Calculated properties

r²SCAN predicts that tetragonal Mn1 N8 Th1 U3 (I4mm) has a volume of 13 Å³/atom.
r²SCAN gives monoclinic Cu1 Ga1 O6 Sc2 Zn1 (P21/m) a volume of 12 Å³/atom.
r²SCAN predicts that Li17Zr9N17 (Cm) has a volume of 11 Å³/atom.
HSE06 gives Ca2Zr3O8 (P-1) a volume of 13 Å³/atom.
r2SCAN+U+rVV10 gives triclinic H13 Mn3 O17 P7 (P1) a volume of 12 Å³/atom.
r²SCAN gives monoclinic yttrium pyrogermanate (C2/m) a volume of 14 Å³/atom. Measurements on Y2Ge2O7 (P43212) find a volume of 13.01 Å³/atom (295 K, diffraction).
r2SCAN+rVV10 gives tetragonal Al7 Ge1 Na1 (P4/nmm) a volume of 17 Å³/atom.
r²SCAN gives hexagonal C1 Hf3 O2 Sc2 (P63/mmc) a volume of 15 Å³/atom.
r²SCAN gives Zn2Sn3Ta2O13 (P-1) a volume of 12 Å³/atom.
HSE06 gives rhombohedral Ca3 Mn3 O8 Sn1 (R-3m) a volume of 13 Å³/atom.
r²SCAN predicts that monoclinic lanthanum disilicate (P21/m) has a volume of 15 Å³/atom. When La2Si2O7 (P-1) is measured, the volume is 13.17 Å³/atom (diffraction).
r²SCAN gives MnIr4Ga3 (Im-3m) a volume of 14 Å³/atom.
r²SCAN predicts that Cs2SnF4 (Pnma) has a volume of 23 Å³/atom.
HSE06+D3 predicts that monoclinic Cd1 Li2 S4 Sn1 (C2/m) has a volume of 22 Å³/atom. In experiments on Cd1 Li2 S4 Sn1 (Pmn21), the volume is 22.48 Å³/atom (296 K, diffraction).
PBEsol predicts that cubic Ca8 F48 Pa7 Te1 (Fm-3m) has a volume of 22 Å³/atom.
r²SCAN predicts that LiNdCo26Ni14InAl3B12 (R3m) has a volume of 10 Å³/atom.